First-principles data

With HSE, we obtain for SnO (tin monoxide) [P6$_3$mc, No. 186] a calculated energy gap of 1.77 eV. When SnO (P4/nmm) is measured, the band gap is 0.7 eV (indirect, approximate).
With r²SCAN, we obtain for MgIn$_2$Te$_4$ (magnesium indium telluride) [P-42m, No. 111] a calculated energy gap of 1.25 eV.
Calculations on ScCo$_2$BSi [I4mm, No. 107] with GGA-PBEsol yield a calculated energy gap of 0.00 eV.
With DD-RSH-CAM+SOC, we obtain for Sr$_2$C$_3$ [Pnnm, No. 58] a calculated energy gap of 2.42 eV.
Calculations on AlB2-type erbium disilicide with HSE (remark: not the ground state) yield a calculated energy gap of 0.00 eV.
Calculations on BaSr$_3$Li$_4$Sb$_4$ [C2/m, No. 12] with GW (G₀W₀@r2SCAN) yield a calculated energy gap of 1.69 eV.
Calculations on hexagonal-diamond germanium with HSE yield a calculated energy gap of 0.45 eV.
Calculations on Sr$_2$BiH$_2$ [I4/mmm, No. 139] (in the Sr$_2$BiF$_2$ lattice) with HSE yield a calculated energy gap of 0.00 eV.
With GGA-PBEsol, we obtain for TiAg [P-3m1, No. 164] (4/4 superlattice) a calculated energy gap of 0.00 eV.
Calculations on Ti$_2$HfRh$_3$ [P4/mmm, No. 123] (in the Ti$_2$NbRh$_3$ lattice) with LDA yield a calculated energy gap of 0.00 eV.
Calculations on Ag6Au2Te3Se [R3] with HSE yield a calculated energy gap of 0.94 eV.
With HSE, we obtain for BaPbLu4O8 [Amm2] (+3% biaxial strain in the (001) plane, other dimensions held) a calculated energy gap of 4.11 eV.
Calculations on FrRbK$_2$OI$_2$ [I4mm, No. 107] with GGA-PBEsol yield a calculated energy gap of 1.31 eV.
Calculations on InAl5N4As2 [R3] (+2.4% biaxial strain in the (0001) plane, other dimensions held) with GW (G₀W₀@r2SCAN) yield a calculated energy gap of 1.87 eV.
Calculations on Au$_4$TeSe [P4mm, No. 99] with HSE06+D3(BJ) yield a calculated energy gap of 0.41 eV.
With BEEF-vdW, we obtain for Sc$_3$S$_2$ [R-3m, No. 166] a calculated energy gap of 0.00 eV.
With GGA-PBEsol, we obtain for Ga$_4$Sb$_3$As [P3m1, No. 156] a calculated energy gap of 0.00 eV. In the lab, GaAs0.25Sb0.75 (alloy, F-43m) shows a band gap of 0.68 eV (polycrystal, 300 K, optical).
With HSE, we obtain for Cs$_2$KAt$_3$ [P-3m1, No. 164] (in the Rb$_2$KAt$_3$ lattice) a calculated energy gap of 4.08 eV.
With r²SCAN, we obtain for Ba$_2$Pd$_2$Ag [C2/m, No. 12] a calculated energy gap of 0.00 eV.
Calculations on BaSnO$_3$ (barium stannate) [Pnma, No. 62] with r²SCAN yield a calculated energy gap of 2.92 eV. In experiments on BaSnO3 (cubic perovskite, Pm-3m), the band gap is 2.99 eV (single crystal, 300 K, optical absorption).
Calculations on Ge$_2$SnS$_2$Te [Cm, No. 8] with GGA-PBEsol yield a calculated energy gap of 0.15 eV.
With HSE, we obtain for Na$_2$CdGeTe$_2$Se$_2$ [C2, No. 5] (in the Ag$_2$CdGeTe$_2$Se$_2$ lattice) a calculated energy gap of 1.75 eV.
With HSE03+SOC, we obtain for Hf$_2$GeN [P6$_3$/mmc, No. 194] (in the Ti$_2$GeN lattice) a calculated energy gap of 0.00 eV.
Calculations on InNbS4 [P2/c] with HSE yield a calculated energy gap of 0.70 eV.
Calculations on TiC (titanium carbide) [P6/mmm, No. 191] (in the TiO lattice) with LDA yield a calculated energy gap of 0.00 eV.
With HSE, we obtain for Bi$_2$WO$_6$ (bismuth tungstate) [Aea2, No. 41] (uniaxial strain ε = -1.5% along [010]) a calculated energy gap of 3.28 eV.
With LDA, we obtain for Ta2Se [P4/nmm] a calculated energy gap of 0.00 eV. As measured, it has a band gap of 0 eV (a metal, no gap).
With rSCAN, we obtain for Nb2AlC [R3m] a calculated energy gap of 0.00 eV. When Nb2AlC (P63/mmc) is measured, the band gap is 0 eV (a metal, no gap).
With HSE, we obtain for In$_3$AlAs$_4$ [R3m, No. 160] (in the In$_3$AlP$_4$ lattice) a calculated energy gap of 1.41 eV.
With r2SCAN0, we obtain for Mg$_2$STe [I-42d, No. 122] (under 2 GPa) a calculated energy gap of 4.48 eV.
With rev-vdW-DF2, we obtain for MgAl$_2$Se$_4$ [R-3m, No. 166] (in the MgAl$_2$S$_4$ lattice) a calculated energy gap of 1.32 eV.
Calculations on matlockite (PbFCl) with RS-DDH yield a calculated energy gap of 5.12 eV. In the lab, PbFCl (P4/nmm) shows a band gap of 5.2 eV (single crystal, reflection spectroscopy).